DFT results

[DFT-LDA] HgZnSSe (R3m), (0001) plane strained biaxially by +3%: calculated band gap = 0.0 eV
[PET-OMAD-S (machine-learned potential)] pyrite-type platinum dibismuthide: bulk modulus = 88 GPa
[SCAN] monoclinic copper(II) fluoride (remark: not the ground state): largest spin moment on one atom = 0.814 μB; vs measured: ordered moment 0.75 μB (for Cu, at 1.9 K, by neutron diffraction, on a powder)
[AM05] CsRbPtI6 (F-43m): calculated band gap = 0.4 eV
[B3PW91] AlB3N4 (Pmm2): calculated smallest direct gap = 4.707 eV
[GGA-PBEsol] CuBr (copper(I) bromide), 2D sheet, lattice fixed to that of CuI: mean distance to the nearest neighbour = 2.418 Å, height between the outermost atoms = 3.417 Å, mean distance from the Br site to its 4 nearest neighbours = 2.525 Å
[MACE-MPA-0 (machine-learned potential)] Co5Cu (P-3m1): lowest optical phonon at the zone centre (negative if imaginary) = 69.20 cm⁻¹
[GGA-PBE] LiMnF3 (Pccn): net moment = 1.0 μB/atom
[GGA-PBEsol] GeSi15 (Amm2): lattice constant a = 3.861 Å, lattice constant b = 7.722 Å, lattice constant c = 21.77 Å, density = 2.527 g/cm³, mean distance to the nearest neighbour = 2.357 Å
[r2SCAN+D3(BJ)] ZrSSe (R3m) (remark: doubtful): lattice constant c = 18.98 Å
[GGA-PBEsol] Pb2HfTiO6 (P4mm), (110) plane strained biaxially by -1.6%: volume = 13 Å³/atom
[MACE-MPA-0 (machine-learned potential)] CuCo2Te4 (Fd-3m): lowest optical phonon at the zone centre (negative if imaginary) = 73.91 cm⁻¹
[GGA-PBEsol] PbZn4S5 (I4/mmm): density = 5.780 g/cm³, mean distance to the nearest neighbour = 2.454 Å, lattice constant a = 3.761 Å, lattice constant c = 25.55 Å, mean distance from the Zn site to its 6 nearest neighbours = 2.605 Å
[LAK] Zr2HfO6 (P-3m1): mean electron mass = 1.00 m_e
[r2SCAN meta-GGA] Cu3TeS3Cl (R3m), (11-20) plane strained biaxially by +1% (remark: doubtful): mean electronic relative permittivity = 8.791, long-wavelength refractive index (mean over directions) = 2.965
[PET-OMAD-S+D3(BJ) (machine-learned potential)] HfSSe (P3m1), +1% biaxial strain in the (0001) plane, other dimensions held: energy relative to the unstrained cell = 2.023 meV/atom, mean in-plane stress, positive in tension = 1.490 GPa